{"compound": "Sc3Ni5Cu7Cd3", "space_group": "P63mc", "method": "r²SCAN+rVV10", "calculated band gap [eV]": 0.00}
{"compound": "InBiSe3", "space_group": "No. 1", "system": "spin-unpolarized", "method": "r²SCAN+rVV10", "calculated least direct gap [eV]": 1.22}
{"compound": "InZnTe", "space_group": "No. 25", "method": "r²SCAN+rVV10", "formation energy [eV per atom]": -0.25}
{"compound": "Re2WC2", "space_group": "No. 194", "method": "r²SCAN", "density [g/cm³]": 17.40, "energy above competing phases [meV/atom]": 26, "cohesive energy [eV/atom]": 7.75, "states at Fermi level [per eV per atom]": 0.23}
{"compound": "In2GeO2", "space_group": "P21/m", "method": "r²SCAN", "formation energy [eV per atom]": -1.11}
{"compound": "MoCaO3", "space_group": "No. 57", "method": "vdW-DF3-opt2", "magnetic moment [μB per atom]": 0.00}
{"compound": "AlMn6Ti4Ge", "space_group": "No. 107", "method": "r²SCAN", "magnetic moment [μB per atom]": 0.94}
{"compound": "CdHg2Se2", "space_group": "No. 166", "method": "GGA-PBEsol", "magnetic moment [μB per atom]": 0.00}
{"compound": "Li3In3Sn5", "space_group": "P-43m", "method": "HSEsol", "volume [Å³ per atom]": 26.2}
{"compound": "Ga2Ge2Te", "space_group": "No. 141", "system": "(101)-oriented surface", "method": "r²SCAN", "work function [eV]": 4.55}
{"compound": "BeMgS2", "space_group": "No. 122", "method": "r²SCANh", "magnetic moment [μB per atom]": 0.00}
{"compound": "Nb2Cu3N3S", "space_group": "No. 4", "method": "r²SCAN+rVV10", "formation energy [eV per atom]": -0.66}
{"compound": "AlGa2Ho4Si2", "space_group": "No. 12", "method": "r²SCAN", "remark": "4f moments left out", "magnetic moment [μB per atom]": 0.00}
{"compound": "MgRuO4", "space_group": "I41md", "method": "r²SCAN", "formation energy [eV per atom]": -1.57}
{"compound": "Sn4FeNb", "space_group": "No. 125", "method": "r²SCAN", "largest atomic moment [μB]": 2.65, "magnetisation [T]": 0.00, "size of the spin polarisation at Fermi level [%]": 0.00, "lead of parallel spins over the best other order [meV per magnetic atom]": -98.4}
{"compound": "AlYB4", "space_group": "No. 65", "method": "r²SCAN", "volume [Å³ per atom]": 10.2}
{"compound": "TlAgSe", "space_group": "Pnma", "method": "r²SCAN", "formation energy [eV per atom]": -0.31, "experiment": "formation enthalpy -74.3 kJ/mol (298 K, EMF)"}
{"compound": "InHg2LiS4", "space_group": "No. 121", "system": "(001)-oriented surface", "method": "r²SCAN+rVV10", "ionization energy [eV]": 6.17}
{"compound": "Hf3C2N", "space_group": "No. 164", "method": "r²SCAN", "density [g/cm³]": 12.99, "energy above competing phases [meV/atom]": 7, "cohesive energy [eV/atom]": 7.94, "states at Fermi level [per eV per atom]": 0.15}
{"compound": "Nb5CrC5", "space_group": "Cm", "system": "double counting: fixed, bands: pbesol, kelvin: 600", "method": "PBEsol+DMFT at 600 K with a fixed double counting, paramagnetic", "paramagnet's gap by DMFT [eV]": 0.0, "mass enhancement by DMFT": 1.66, "electronic heat capacity coefficient γ by DMFT, per formula unit [mJ/(mol K²)]": 19.8, "paramagnet's largest lasting local moment along one axis by DMFT [μB]": 1.16, "largest instantaneous local moment along one axis by DMFT [μB]": 2.28}
{"compound": "CrGa3Te6", "space_group": "No. 162", "method": "HSE06+D3", "formation energy [eV per atom]": -0.42}
{"compound": "ZrPb3O5", "space_group": "No. 29", "method": "r²SCAN+rVV10", "magnetic moment [μB per atom]": 0.00}
{"compound": "GdIn2O4", "space_group": "R-3m", "method": "r²SCAN", "remark": "the magnetic order is undecided", "largest atomic moment [μB]": 6.87, "magnetisation [T]": 0.00, "size of the spin polarisation at Fermi level [%]": 0.00, "lead of parallel spins over the best other order [meV per magnetic atom]": -4}
{"compound": "CuMgO2", "space_group": "C2/m", "method": "r²SCAN", "largest atomic moment [μB]": 0.66, "magnetisation [T]": 0.00, "lead of parallel spins over the best other order [meV per magnetic atom]": -8}